First-principles data

- monoclinic ZnN2H4Se (P21), Zn-site In, 1 in 4: DFT (LDA) (remark: doubtful: it includes the strain energy of another functional's geometry) substitution energy 1.56 eV
- zircon-type ZrSiO4, (110) face, 4.7 Å film: RPBE calculated Eg^dir 3.922 eV
- BaTeO3 (P21/m), (001) surface, 20.3 Å film: HSE06@PBE calculated VBM–CBM gap 3.84 eV [observed: BaTeO3 (P21/m): optical gap = 3.8 eV (from a Tauc plot for direct transitions, at an unstated temperature, by diffuse reflectance, on a powder)]
- TiNbC2 (P2/m): DFT-r2SCAN heat of formation -0.91 eV atom⁻¹
- InN (F-43m), (110) surface, 16.1 Å film: PBE+rVV10L (remark: doubtful: it includes the strain energy of another functional's geometry) γ_surf 1.51 J m-2
- AuBe5-type LuCu5, Cu-site Pd (16-fold site), 1 in 20: DFT-r2SCAN D(E) averaged from about 0.4 eV below to about 0.4 eV above EF 0.469 states/eV per atom
- monoclinic Hf2Ti4C3N3 (Cm): DFT-r2SCAN heat of formation -1.52 eV atom⁻¹
- Ta3VO10 (Pm), N substituting for O (site 10 of 10), 10% N: DFT-r2SCAN calculated ε(lowest unoccupied) − ε(highest occupied) 0.000 eV
- trigonal Al3N2P (P3m1), neutral interstitial Li atom, 24-atom cell, from the pure elements: revPBE (remark: doubtful: it includes the strain energy of another functional's geometry) formation energy 0.80 eV
- SnGeO4 (P21/c), (010) surface, 4.9 Å film: HSE06@PBE calculated VBM–CBM gap 2.77 eV
- α-quartz silicon dioxide (P3121), (0001) face, 12.7 Å film: PET-OMat-S (machine-learned potential) γ_surf 2.24 J m-2 [observed: SiO2 (quartz, P3121): mean surface energy = 0.78 J/m² (powder)]
- lithium tin arsenide (LiSn2As2), (11-20) surface slab, about 8 Å thick, with Zn for the outermost Sn: HSE03 (remark: doubtful: the step to a band edge, which was taken from another method's bands, may not hold here) CBM depth below vacuum 4.33 eV
- trigonal SnGe2SeTe2 (P3m1), Ge-site Ga (3-fold site), 1 in 8: DFT-r2SCAN substitution energy -0.23 eV
- monoclinic palladium nickel silicide (PdNiSi2) (P21), (100) face, 4.5 Å film: DFT-PBE (remark: doubtful) work function Φ 4.83 eV
- Pd (palladium), (001) face, 11.6 Å film: r2SCAN+SOC γ_surf 1.75 J m-2 [observed: Pd (fcc, Fm-3m): mean surface energy = 2.1 J/m²]
- Ga3As2Sb (Imm2), (010) surface, 18.5 Å film: HSE06@PBE valence band maximum below the vacuum level 4.83 eV
- rhombohedral lithium magnesium manganese oxide (Li2MgMn3O8) (R-3m), neutral Li vacancy, 28-atom cell, from the pure elements: DFT-PBEsol formation energy 4.63 eV
- orthorhombic silver palladium oxide (Ag2PdO2) (Immm), (010) face, 4.6 Å film: DFT-PBEsol (remark: doubtful: it includes the strain energy of another functional's geometry) γ_surf 1.03 J m-2
- rhombohedral indium gallium sulfide (InGaS2) (R3m), two-dimensional structure, 1 layer: rev-vdW-DF2 heat of formation -0.59 eV atom⁻¹
- monoclinic Nb3Mo4 intermetallic (C2/m), (001) face, 14.2 Å film: DFT-PBE γ_surf 2.90 J m-2
- scheelite strontium tungstate (I41/a), W-site Ta, 1 in 4: DFT-PBEsol (remark: doubtful: it relaxed to a cell whose proportions differ from the given one's by over 8%) total spin moment per cell 1 Bohr magnetons, maximum atom-resolved spin moment 0.153 Bohr magnetons
- orthorhombic scandium niobium boride (ScNbB2) (Pmn21), (100) face, 6.3 Å film: DFT-PBE D(E) averaged from about 0.2 eV below to about 0.2 eV above EF 0.461 states/eV per atom
- 3R-tungsten disulphide (R3m), two-dimensional structure, 3 layers: DFT (LDA) (remark: doubtful) CBM depth below vacuum 3.98 eV
- cubic TiNbCo4 intermetallic (F-43m): DFT-PBEsol D(E) averaged from about 0.4 eV below to about 0.4 eV above EF 1.448 states/eV per atom
- rhombohedral InGaPAs (R3m), P-site O (next to 1 Ga and 3 In), 1 in 8: DFT (LDA) (remark: doubtful: it includes the strain energy of another functional's geometry) substitution energy -1.66 eV
- monoclinic Pt2Ni2Ga3Al3 intermetallic (Pm): DFT-r2SCAN D(E) averaged from about 0.4 eV below to about 0.4 eV above EF 0.221 states/eV per atom
- trigonal Hf3W3C2N4 (P321): optB86b-vdW (remark: doubtful: it includes the strain energy of another functional's geometry) alloy formation enthalpy from the P-6m2 parent compounds HfWN2 and HfWC2 -78.83 meV/atom
- tetragonal Th2Ag intermetallic (I4/mcm), (101) face, 11.3 Å film: PET-MAD-S 1.6 (machine-learned potential) γ_surf 1.29 J m-2
- rutile GeO2 (P42/mnm), (001) surface, 4.4 Å film: DFT-PBE γ_surf 2.07 J m-2
- rhombohedral lanthanum cobalt germanide (LaCo2Ge) (R-3m): DFT (LDA) C33 151.9 GPa, C44 23.28 GPa, Poisson's ratio νH in the Hill approximation 0.335, longitudinal sound speed in the polycrystalline material 4.568 km/s, polycrystalline transverse sound velocity 2.276 km/s, Debye temperature ΘD from the average sound velocity 296.6 K
- 2H-LaBr2 (P63/mmc), sheet, 1 layer: r2SCAN+D3(BJ) work function Φ 4.10 eV
- orthorhombic Fe4Pt5Ni7 intermetallic (Cmm2), Pt-site Ir (site 4 of 4), 20% Ir: WC D(E) averaged from about 0.4 eV below to about 0.4 eV above EF 1.003 states/eV per atom, electron spin polarization in an energy window around EF -32.83 %, maximum atom-resolved spin moment 3.009 Bohr magnetons